1. thortveitite (scandium disilicate): BSE on r²SCAN linear dichroism of the O K edge 1.567 Mb, depth of the O K edge's first peak under the conduction band by the Bethe-Salpeter equation 1.7 eV
2. CuInSiTe4 (space group I-4): r²SCAN+rVV10 lattice thermal conductivity in its best direction at 300 K by the Boltzmann equation in r2SCAN 5.26 W/(m K)
3. YGe2 (space group Cmmm), (061) facet: DFT (r2SCAN) work function 4.30 eV
4. Y4In4O11 (space group P1): DFT (r2SCAN) electronic permittivity by r2SCAN 5.17
5. antiperovskite Mn4N (space group Pm-3m): DFT (r2SCAN) largest atomic moment 4.25 μB, magnetisation 1.08 T, size of the spin polarisation at Fermi level 18 %, lead of parallel spins over the best other order -172.3 meV per magnetic atom [lab value: ordered moment 0.9 μB (for Mn, face-centre site), saturation magnetisation 0.23 T (cubic, 298 K)]
6. gallium nitride (GaN): hybrid DFT (HSE06) calculated least direct gap 3.20 eV, calculated band gap with spin-orbit coupling 3.19 eV [lab value: band gap 3.42 eV (wurtzite), band gap 3.4 eV (hexagonal)]
7. K2AlHF4 (space group P4/mmm), (111) facet: DFT (r2SCAN) surface energy 0.33 J/m²
8. zinc tin arsenide (ZnSnAs2) (space group I-42d), temperature: 300: Boltzmann equation in PET-MAD, on a structure that the potential relaxed and DFT didn't mean lattice thermal conductivity at 300 K by the Boltzmann equation in a learned potential 18.13 W/(m K), lattice thermal conductivity in its best direction at 300 K by the Boltzmann equation in a learned potential 18.34 W/(m K), lattice thermal conductivity in its worst direction at 300 K by the Boltzmann equation in a learned potential 17.72 W/(m K), ratio of the best direction's lattice thermal conductivity to the worst's at 300 K by the Boltzmann equation in a learned potential 1.03, mean lattice thermal conductivity with one isotope of each element at 300 K by the Boltzmann equation in a learned potential 18.67 W/(m K), mean width of the phonons, as a share of their frequency, at 300 K by the Boltzmann equation in a learned potential 0.89 % [lab value: thermal conductivity 15 W/(m K) (chalcopyrite, 300 K)]
9. MgHgTe2 (space group R3m): DFT (r2SCAN) calculated band gap 0.60 eV
10. SrPtSi (space group P-6m2): DFT (r2SCAN) density 7.37 g/cm³, energy above competing phases 130 meV/atom, cohesive energy 5.01 eV/atom, states at Fermi level 0.70 per eV per atom
11. Ta3O7F (space group Cmmm): DFT (r2SCAN) bulk modulus 256 GPa
12. V5Ga2C3 (space group R-3m), (01-15) facet: DFT (r2SCAN) surface energy 2.22 J/m²
13. In5Se5Br (space group Pmn2_1), (010) facet: DFT (r2SCAN) ionization potential 5.30 eV
14. Cr2Mn3Ga (space group P-3m1): DFT (r2SCAN) bulk modulus 87 GPa
15. Zr2AsO2 (space group I4/mmm): DFT (r2SCAN) volume 14.5 Å³ per atom
16. fluorcaphite (SrCa4(PO4)3F), (10-12) facet: DFT (r2SCAN) surface energy 0.91 J/m²
17. V5O12 (space group P21/c): HSE06, on the structure from r²SCAN+U, of the electrons alone, at long wavelengths birefringence 0.133, refractive index 2.241
18. HfZr3N4 (space group P-3m1): r²SCAN, at 300 K with vibrations volume at 300 K with vibrations by r2SCAN 12.09 Å³ per atom
19. B3 calcium sulfide: DFT (r2SCAN) volume 31.0 Å³ per atom [lab value: CaS (Fm-3m): volume 23.03 Å³/atom (diffraction)]
20. YPt2Au3 (space group P-62m): DFT (r2SCAN) energy of formation -0.54 eV per atom
21. Fe2CoSn3 (space group Cmmm): DFT (r2SCAN) ratio of the second-greatest to the greatest of the three principal plasma energies 0.90, share of sunlight that a flat surface absorbs 38 %, transmittance of daylight through a film 200 nm thick 0.00 %, plasmonic quality −ε1/ε2 at 555 nm 0.16, reflectance at 555 nm 52 %, contrast of the reflectance between polarisations at 555 nm 15 points
22. Hf2Ti3C4 (space group C2/m), (31-2) facet: DFT (r2SCAN) work function 3.62 eV
23. Fe3Pd4 (space group C2/m), (31-1) facet: DFT (r2SCAN) work function 4.68 eV
24. Sr4SnN4 (space group P-1): hybrid DFT (HSE06) lattice thermal conductivity along a at 300 K by the Boltzmann equation in HSE06 2.89 W/(m K), lattice thermal conductivity along b at 300 K by the Boltzmann equation in HSE06 2.48 W/(m K), lattice thermal conductivity along c at 300 K by the Boltzmann equation in HSE06 2.41 W/(m K), free path beyond which half of the heat is carried at 300 K by the Boltzmann equation in HSE06 27.2 nm, mean lattice thermal conductivity with one isotope of each element at 300 K by the Boltzmann equation in HSE06 2.65 W/(m K), share of the heat-carrying phonons' scattering that is by four-phonon collisions at 300 K by the Boltzmann equation in HSE06 7.9 %
25. LiGe3SbTe5 (space group R3m), (0001) facet: r²SCAN+rVV10 (remark: may be polar) surface energy 0.52 J/m²
26. Li2PbGeS4 (space group I-42m): r²SCAN+rVV10 shear modulus 23 GPa, Young's modulus 59 GPa
27. La2CdIn5 (space group I4/mmm): r²SCAN+rVV10 density 7.60 g/cm³, energy above competing phases 23 meV/atom, cohesive energy 3.43 eV/atom, states at Fermi level 0.48 per eV per atom
28. KIr2Sb2 (space group I4/mmm): the Boltzmann equation for a metal (r²SCAN, scaled by Ziman's formula, with PBEsol's spin-orbit correction) phonon-limited resistivity at 77 K by Ziman's formula in r2SCAN, with any correction for spin-orbit coupling 9.68 μΩ cm
29. Rb2Zn3SiP4 (space group C222): r²SCAN+rVV10 bulk modulus 40 GPa
30. Pd7Se2 (space group P2_1/c): DFT (PBEsol) calculated band gap 0.00 eV
31. SrPtSn (space group Pnma), (100) facet: DFT (r2SCAN) surface energy 0.89 J/m²
32. La2ZrS5 (space group Pnma): DFT (r2SCAN) bulk modulus 79 GPa